Simulation summary

## monoclinic AlCl3 in C2/m, free-standing 2D crystal, 4 layers
DFT (LDA) results
calculated smallest direct gap: 5.147 eV

## BiSbTe3 in P2/m
PBE+D3 results
remark: doubtful: the gap is so narrow that the bands may be crossed or inverted
calculated smallest direct gap: 0.044 eV

## hexagonal BN in P-6m2, free-standing 2D crystal, 4 layers
HSE06@PBE results
calculated smallest direct gap: 5.838 eV
experiment: BN (hexagonal layered, P63/mmc): smallest direct gap = 6.36 eV (film, 300 K, photocurrent excitation spectroscopy)

## trigonal Mg2ZnO3 in P-3m1, (10-10) facet, 7.8 Å film
hybrid DFT (HSE06) results
calculated smallest direct gap: 1.177 eV

## SnGe3 in R3m, (11-20) surface, 12.7 Å film, hydrogen-capped
DFT (r2SCAN) results
calculated smallest direct gap: 0.467 eV

## orthorhombic Al3As2Sb in Imm2
HSE06@PBE results
calculated smallest direct gap: 1.674 eV

## monoclinic TaReS4 in Pm, free-standing 2D crystal, 3 layers
HSEsol results
calculated smallest direct gap: 1.900 eV

## monoclinic Hf3ZrSe8 in C2/m
DFT (LDA) results
calculated smallest direct gap: 0.493 eV

## CdTe, (110)-cut slab, about 9 Å thick, with Se for the outermost Te
HSE06@PBE results
calculated smallest direct gap: 1.718 eV

## zinc blende SnC, (110) facet, 8.9 Å film, hydrogen-capped
PBE+D3 results
calculated smallest direct gap: 1.827 eV

## trigonal InAlPAs in P3m1, (11-20) facet, 10.3 Å film
HSE06@PBE results
calculated smallest direct gap: 1.887 eV

## Cd5Se2Te3 in Cm, (010) surface, 4.6 Å film
DFT (LDA) results
calculated smallest direct gap: 1.956 eV

## rhombohedral InGaNSb in R3m, (11-20) facet, 7.7 Å film
vdW-DF-C09 results
remark: doubtful: the gap is so narrow that the bands may be crossed or inverted
calculated smallest direct gap: 0.329 eV

## GaAlAsSb in P3m1, (11-20) surface, 6.3 Å film
GLLB-SC results
calculated smallest direct gap: 1.577 eV

## monoclinic Ga3AlAs4 in Cm, (010) facet, 4.1 Å film
SCAN results
calculated smallest direct gap: 2.089 eV
experiment: Ga0.75Al0.25As (alloy, F-43m): band gap = 1.81 eV (film, 300 K, direct, reflectivity)

## trigonal Lu2O3 in P-3m1, (0001) facet, 16.9 Å film
HSE06@PBE results
calculated smallest direct gap: 5.875 eV
experiment: bulk Lu2O3 (Ia-3): band gap = 5.5 eV

## monoclinic Ga2O3, (100) facet, 5.9 Å film
GLLB-SC results
calculated smallest direct gap: 4.949 eV
experiment: bulk Ga2O3 (β, C2/m): smallest direct gap = 4.9 eV (ARPES)

## m-Li2ZrO3
HSE06@PBE results
calculated smallest direct gap: 5.836 eV
experiment: smallest direct gap = 5.5 eV (powder, UV-vis diffuse reflectance)

## rhombohedral SnBiSbTe4 in R3m, free-standing 2D crystal, 1 layer
DFT (PBE) results
calculated smallest direct gap: 0.927 eV

## orthorhombic Mg6SiGe2 in Immm, (100) facet, 9.1 Å film
hybrid DFT (HSE06) results
calculated smallest direct gap: 0.848 eV

## rutile HfO2 in P42/mnm, (001) surface, 8.0 Å film
DFT (PBEsol) results
calculated smallest direct gap: 3.282 eV
experiment: bulk HfO2 (monoclinic, P21/c): smallest direct gap = 5.61 eV (powder, 300 K, diffuse reflectance)

## monoclinic In2O3 in C2/m, (100) facet, 17.4 Å film
HSE06@PBE results
calculated smallest direct gap: 2.106 eV
experiment: bulk In2O3 (cubic, Ia-3): band gap = 2.8 eV (direct)

## rhombohedral LiGaSe2 in R3m, (11-20) facet, 16.2 Å film
hybrid DFT (HSE06) results
calculated smallest direct gap: 1.595 eV
experiment: bulk LiGaSe2 (Pna21): band gap = 3.57 eV

## tetragonal Ga5P3As2 in I-4m2, (100) facet, 4.0 Å film
DFT (PBE) results
calculated smallest direct gap: 1.735 eV
experiment: GaP0.6As0.4 (alloy, F-43m): smallest direct gap = 2.16 eV (polycrystal, 1e+17 carriers per cm³, 300 K, electroreflectance)

## tetragonal ScAlN2 in P4/mmm, (110) facet, 12.9 Å film
DFT (r2SCAN) results
calculated smallest direct gap: 1.608 eV

## monoclinic GaAlS3 in C2/m, (010) facet, 5.4 Å film
PW91 results
remark: doubtful: the cells may differ in a second way, such as a distortion that only some of them made, so their differences needn't come from the stated change
calculated smallest direct gap: 1.877 eV

## RbAuI3 in C2/m
SCAN results
calculated smallest direct gap: 0.988 eV

## PbSe in Cmcm, sheet, 1 layer
DFT (PBEsol) results
calculated smallest direct gap: 1.171 eV
experiment: bulk PbSe (rocksalt, Fm-3m): smallest direct gap = 0.29 eV (300 K)

## hexagonal ZrS2 in P63/mmc, free-standing 2D crystal, 2 layers
vdW-DF results
calculated smallest direct gap: 1.144 eV

## MgZn2S3, (010)-cut slab, about 12 Å thick ({110} on the underlying cubic axes)
PBE+D3(BJ) results
calculated smallest direct gap: 2.737 eV

## orthorhombic HfNbO4 in Pmmn, (100) facet, 7.1 Å film
PW91 results
remark: doubtful: the gap is so narrow that the bands may be crossed or inverted
calculated smallest direct gap: 0.099 eV

## orthorhombic Sc4AlN5 in Immm
HSE03 results
calculated smallest direct gap: 1.645 eV